Simulation summary

MS-B86bl predicts that AlNb [P21/m, No. 11] has a volume of 17 Å³/atom.
rVV10 predicts that In2HfN2 [Pm, No. 6] has a volume of 17 Å³/atom.
PET-OMAD-S (machine-learned potential) predicts that Zn2SrAs2 [P-3m1, No. 164] has a volume of 22 Å³/atom.
Experiment gives unstrained Sn (Fd-3m) a volume of 34.19 Å³/atom (diffraction). GFN1-xTB (tight binding) predicts that α-Sn (+4.5% (001) biaxial strain) has a volume of 35 Å³/atom.